Simulation summary

Compound	Space group	Case	Method	Atomic volume [Å^3/atom]	expt.
SrRhP	P63/mmc	-	vdW-DF3-opt2	21.2	-
monoclinic Hg2SiGeTe2	Pm	-	r2SCAN+rVV10	25.9	-
6H-silicon carbide	P63mc	(11-20)-plane biaxial strain: +2%	Vashishta (force field)	10.6	unstrained SiC (6-layer polytype, P63mc): volume 10.36 Å³/atom (diffraction)
trigonal Zr2ScN3	P-3m1	-	PBEsol	11.6	-
orthorhombic nitrogen	Immm	at p = 6 GPa	r2SCAN+D4	13.3	-
orthorhombic ZrHf2Sc9	Immm	-2.25% strain applied along the [010] axis	r2SCAN	23.8	-
tetragonal CuCsC2	P4/mmm	-	r2SCAN+SOC	28.2	-
YNbO4	F-43m	-	WC	32.0	YNbO4 (C2/c): volume 12.22 Å³/atom (diffraction)
rhombohedral In7As2Bi5	R3m	-	PET-MAD-S 1.6 (machine-learned potential)	35.4	-
orthorhombic GaPt3	Fmmm	-	HSE06	15.0	GaPt3 (P4/mbm): volume 14.76 Å³/atom (diffraction)
tetragonal AuZnCa2N	P4/mmm	-	HSE06	19.3	-
hexagonal Ti4C2SbAs	P-6m2	-	PET-OMat-S (machine-learned potential)	14.2	-
Mg2CdI6	C2/m	-	HSE06+D3	36.1	-
hexagonal NiYAs	P63/mmc	-	r2SCAN	18.1	-
AgInSnO4	I-4	-	SevenNet-0 (machine-learned potential)	18.8	-
cubic Y4NO3	Pm-3m	-	HSE06	13.8	-